Simulation summary

compound  system  experiment  theory  mean atomic volume [Å^3/atom]
anti-CdI2-type Ta2C  ε_biax = +1.6% in the (11-20) plane  unstrained Ta2C (P-3m1): volume = 13.77 Å³/atom (293 K, diffraction)  SCAN+rVV10  13.9